Calculated properties

Calculations on M'-YTaO₄ (geometry optimized with r2SCAN) with G₀W₀@r2SCAN yield a theoretical direct band gap of 6.74 eV. Experiment gives YTaO4 (C2/c) an optical gap of 5.0 eV (single crystal, absorption edge from Tauc plots of polarized transmittance). With r2SCAN0, we obtain for Li2In2SiSe6 (space group Cc) a theoretical direct band gap of 3.48 eV. Measurements on it find a band gap of 2.54 eV (powder). Calculations on In2 Na2 S6 Si1 (space group Cc) with AM05 yield a theoretical direct band gap of 2.44 eV. Measurements on In2 Na2 S6 Si1 (Cc) find a band gap of 3.27 eV (monoclinic). With CAM-B3LYP, we obtain for Ir1 Se2 (space group Pnma) (geometry optimized with r2SCAN) a theoretical direct band gap of 3.43 eV.